Calculated properties

compound; space group; case; method; theoretical minimum direct band gap [eV]; observed
NbScBa2O6; No. 25; -; DFT-PBE; 1.298; -
BaTiO3; Amm2; +3% biaxial strain in the (001) plane; DFT (LDA); 2.313; unstrained BaTiO3 (P4mm): smallest direct gap = 3.05 eV (298 K, optical absorption)
GeSiC2; No. 156; +2% biaxial strain in the (0001) plane; WC; 2.944; -
Pb3GeSSe2Te; -; sheet, -0.75% uniaxial strain along a shortest lattice vector; HSEsol; 1.573; -
SnMg4SiO8; No. 216; -; PBE0+D3(BJ)-ATM; 5.785; -
WSSe; -; free-standing 2D crystal, +1% biaxial strain in its plane; hybrid DFT (HSE06); 2.162; -
Pb2ScNbO6; Amm2; -; DFT-PBEsol; 2.679; Pb2ScNbO6 (alloy, Pm-3m): band gap = 3.2 eV (optical absorption edge)
Ti2PbSrO6; No. 123; -0.5% biaxial strain in the (001) plane; vdW-DF; 2.082; -
PbRb2O3; No. 36; -3% biaxial strain in the (001) plane; DFT-PBE; 1.329; -
Al3GaO6; No. 148; -1% uniaxial strain along [11-20]; DFT-PBEsol; 4.461; Al3GaO6 (alloy, R-3c): band gap = 7.88 eV (film, XPS energy-loss onset)
Mg3SeTe2; No. 156; -; HSE06@PBE; 2.668; -
AlGaSc2O6; No. 8; -1.5% uniaxial strain along [100]; DFT-PBEsol; 3.918; -
NbGaC2; No. 186; -; hybrid DFT (HSE06); 1.170; -
α-Si3N4; No. 159; +1% biaxial strain in the (0001) plane, other dimensions held; HSE06@PBE; 6.043; unstrained Si3N4 (P31c): optical gap = 5.6 eV (powder, diffuse reflectance edge)
InY2N3; No. 164; at 10 GPa; GW (G0W0 from LDA); 2.893; -
Cd2Mg2SSeTe2; No. 25; -0.5% biaxial strain in the (001) plane; HSE06@PBE; 1.857; -
Zn6SSe3Te2; No. 156; at 1.5 GPa; optB88-vdW; 0.436; -
TaScO4; No. 4; -; MS2; 3.400; -
BiLiO3; No. 167; at 7.5 GPa; PBE0@PBE; 2.859; BiLiO3 (Pccn) at ambient pressure: band gap = 1.63 eV
GaSc2YN4; No. 12; -; PBE0; 2.917; -
Ti2BiNaO6; No. 146; +0.8% uniaxial strain along [0001]; hybrid DFT (HSE06); 4.199; unstrained Bi0.5Na0.5TiO3 (rhombohedral perovskite, R3c): band gap = 3.07 eV (powder, UV-vis absorption)
Al4TeSeS2; No. 156; -; PBE+D3(BJ); 1.103; -
GeSb2SeTe3; -; free-standing 2D crystal; DFT (LDA); 0.495; -
Al3InP2As2; No. 25; -; BLYP; 1.244; -
In3Se2S; -; free-standing 2D crystal, +0.5% biaxial strain in its plane; DFT (r2SCAN); 2.000; -
Pb4SSe3; No. 25; -; PBE0@PBE; 1.870; -
8H-ZnS; -; +0.75% uniaxial strain along [0001]; HSE06@PBE; 3.138; unstrained ZnS (8H, P63mc): band gap = 3.83 eV
VNbTa2O10; No. 6; +3% uniaxial strain along [100]; SCAN; 1.975; -
KNaAl2Te4; I422; +3% uniaxial strain along [001]; GW (G0W0 from PBE); 2.489; -
CsGeI2Br; No. 47; +1.6% biaxial strain in the (001) plane; GW (G0W0 from PBE); 2.649; -
GaInN2; No. 156; -; B3PW91; 1.494; In0.5Ga0.5N (alloy, wurtzite, P63mc): band gap = 1.75 eV (film, 295 K, optical absorption)
SbI3Cl8; No. 2; +1% uniaxial strain along [100], other dimensions held; HSE06@PBE; 1.898; -